DFT results

Formula; Symmetry; System; Functional; Remark; Result; measured
MnFe2Ni; #123; -; PBE; doubtful; "density of states within about 0.2 eV of the Fermi level 1.068 states/eV per atom; mean Fermi velocity 3.144 10⁵ m/s; spin polarisation near the Fermi level 8.82 %; largest spin moment on one atom 1.663 μB"; -
CdHg2Te3 (010); #44; 6.9 Å thick layer; revPBE+D3(BJ); doubtful: the reference from which the result counts may be unsound; surface energy 0.4 J/m2; -
2H-SiC; P63mc; (10-10) surface, 13.3 Å film, hydrogen-capped; HSE06@PBE; -; theoretical band gap 3.6 eV; bulk SiC (2H, P63mc): band gap = 3.3 eV (298 K, indirect, approximate)
HfO2 (010); #18; 5.1 Å thick layer; PBEsol; -; ionization energy 4.9 eV; -
BN; #42; nanosheet, number of layers: 5; revPBE; -; ionization energy 5.8 eV; -
ordered In0.5Ga0.5S; -; nanosheet; PBEsol; doubtful; hole mass (harmonic mean over directions) 3.149 m_e; -
Cu2PBr (11-20); #160; 7.3 Å thick layer; PBE; doubtful: the cells may differ in a second way, such as a distortion that only some of them made, so their differences needn't come from the stated change; "mean distance to the nearest neighbour 2.261 Å; distance between the film's outermost nuclei 7.007 Å; shortest distance between two atoms 2.197 Å"; -
Ca2SbCl (11-20); #156; 6.9 Å thick layer; PBE; -; electron affinity 2.8 eV; -
ordered ZnS0.8Se0.2 (11-20); #160; 3.9 Å thick layer; PW91; doubtful: it includes the strain energy of another functional's geometry; surface energy 0.4 J/m2; -
ordered Sn0.125Ge0.875; #121; neutral Sn on the Ge site (site 2 of 3), Sn-rich limit, 32-atom supercell; r2SCAN; doubtful: it includes the strain energy of another functional's geometry; formation energy 0.1 eV; -
In3Ga2AlP6; Pm; -; revTPSS; -; hole mass (harmonic mean over directions) 0.191 m_e; -
orthorhombic tridymite (SiO2); #20; -; BKS (force field); -; volume 15 Å³/atom; volume = 15.08 Å³/atom (diffraction)